{"formula": "Tl3FeF6", "sg": "Fm-3m, cubic", "xc": "HSE06", "decrease in HSE06 E_g on switching to the FM configuration [eV]": 0.22, "FM-state bandgap (HSE06) [eV]": 3.29}
{"formula": "K4Zr3Sn2S10", "sg": "P-1", "xc": "r2SCAN+rVV10", "theoretical density [g/cm3]": 3.39, "E_coh per atom [eV atom⁻¹]": 4.63}
{"formula": "Pd2IBrCl2", "sg": "P1", "xc": "r2SCAN+rVV10", "V/N [Å³ per atom]": 25}
{"formula": "CsCO", "sg": "I4/mmm, tetragonal", "xc": "r2SCAN", "ΔE_f [eV atom⁻¹]": -0.9}
{"formula": "Al2B2C", "sg": "P6_3/mmc, hexagonal", "xc": "r2SCAN", "V/N [Å³ per atom]": 9}
{"formula": "tetragonal BaO2", "xc": "r2SCAN+rVV10", "ΔE_f [eV atom⁻¹]": -2.2, "experiment": "formation enthalpy = -634.2 kJ/mol (298 K, Kubaschewski thermochemical tables)"}
{"formula": "ordered Mg0.5Zn0.5Te", "sg": "I-42d, tetragonal", "xc": "HSEsol", "net magnetic moment μ [Bohr magnetons per atom]": 0.0}
{"formula": "KLiCa2F6", "sg": "Pmc2_1, orthorhombic", "xc": "r2SCAN", "ΔE_f [eV atom⁻¹]": -3.7}
{"formula": "Cd3V2O8", "sg": "C2/m, monoclinic", "xc": "r2SCAN", "theoretical density [g/cm3]": 5.67, "energy relative to competing phases [meV atom⁻¹]": 44, "E_coh per atom [eV atom⁻¹]": 4.70}
{"formula": "Ba3Ge4Se", "sg": "P-43m, cubic", "xc": "r2SCAN+rVV10", "V/N [Å³ per atom]": 33}
{"formula": "Nd2CrN3", "sg": "Immm, orthorhombic", "xc": "PBE", "G [GPa]": 101.4, "E [GPa]": 250}
{"formula": "tetragonal Mn2RhSn", "sg": "I-4m2, tetragonal", "xc": "r2SCAN+rVV10", "V/N [Å³ per atom]": 15}
{"formula": "Cs2KP", "sg": "P6_3/mmc, hexagonal", "xc": "r2SCAN", "ΔE_f [eV atom⁻¹]": -0.3}
{"formula": "CuNbS2", "sg": "P6_3mc, hexagonal", "xc": "PBE", "theoretical density [g/cm3]": 5.53, "energy relative to competing phases [meV atom⁻¹]": 2, "E_coh per atom [eV atom⁻¹]": 5.00, "electronic density of states at the Fermi level N(E_F) [per eV per atom]": 0.04}
{"formula": "Sr2MnGaO5", "sg": "Ima2, orthorhombic", "xc": "r2SCAN+U+rVV10", "ΔE_f [eV atom⁻¹]": -2.7}
{"formula": "AuI", "sg": "P4_2/ncm, tetragonal", "xc": "r2SCAN+D3", "ΔE_f [eV atom⁻¹]": 0.0, "experiment": "formation enthalpy = 0 eV/atom (298 K)"}
{"formula": "CuFe3O6", "sg": "R3, rhombohedral", "xc": "HSE06", "theoretical minimum direct energy gap [eV]": 1.91}
{"formula": "Pr2NCl3", "sg": "Ibam, orthorhombic", "xc": "PBE", "ΔE_f [eV atom⁻¹]": -2.1}
{"formula": "NaMnRuBr6", "sg": "P312, trigonal", "xc": "r2SCAN+U+rVV10", "theoretical density [g/cm3]": 4.51, "energy relative to competing phases [meV atom⁻¹]": 42}
{"formula": "MnMoO4", "sg": "I4_1/a, tetragonal", "xc": "PBE+U", "theoretical density [g/cm3]": 4.93, "experiment": "MnMoO4 (monoclinic, C2/m): density = 4.05 g/cm³ (298 K)"}
{"formula": "MgAl2O4", "sg": "P2/c", "xc": "r2SCAN", "V/N [Å³ per atom]": 9, "experiment": "MgAl2O4 (Fd-3m): volume = 9.42 Å³/atom (diffraction)"}
{"formula": "Hf2BSe", "sg": "P6_3/mmc, hexagonal", "xc": "r2SCAN", "net magnetic moment μ [Bohr magnetons per atom]": 0.0}
{"formula": "NaBiMgIrO6", "sg": "R3, rhombohedral", "xc": "r2SCAN", "theoretical density [g/cm3]": 7.57, "E_coh per atom [eV atom⁻¹]": 4.45}
{"formula": "VSbO4", "sg": "Cmmm, orthorhombic", "xc": "r2SCAN", "ΔE_f [eV atom⁻¹]": -2.0}